PtTe₅ (platinum telluride) (No. 164)
functional: r²SCAN
volume: 31 Å³/atom

Ca₃FeSi₂O₈ (No. 26)
functional: r2SCAN+U
volume: 13 Å³/atom

Sr2La2Cu3FeO10 (Pbam)
functional: r2SCAN+U
volume: 13 Å³/atom

BaNi₂Si₂ (barium nickel silicide) (No. 139)
functional: r²SCAN
volume: 19 Å³/atom
experimental value: BaNi2Si2 (Cmcm): volume 19.70 Å³/atom (diffraction)